DFT results

orthorhombic indium monosulfide, (001) face, thickness t = 5.9 Å | HSE06@PBE | electron affinity 4.6 eV
4H-germanium, (0001) face, 6.7-Å-thick slab passivated with hydrogen | r2SCAN | electron affinity 3.7 eV
LiBeBO$_3$ (P$\bar{1}$, No. 2), (010) face, thickness t = 11.9 Å | PBEsol | electron affinity 1.5 eV
Sb$_4$S$_3$Se$_3$ (P2/m, No. 10), free-standing 2D crystal, 2L | PBE+D3(BJ) | electron affinity 5.0 eV
Pb4CdTe5 (I4/m), (110) surface, 21.2 Å film | PBEsol | electron affinity 4.1 eV
alpha-germanium selenide (Pnma, No. 62), free-standing 2D crystal, 1-layer | HSE06@PBE | electron affinity 3.2 eV; vs experimental value: GeSe (Pnma): electron affinity = 4.27 eV (ionisation energy less the band gap)
BaSeO3 (P21/m), (010) surface, 11.3 Å film | HSE06@PBE | electron affinity 2.2 eV
In2Se5, sheet | AM05 | electron affinity 4.1 eV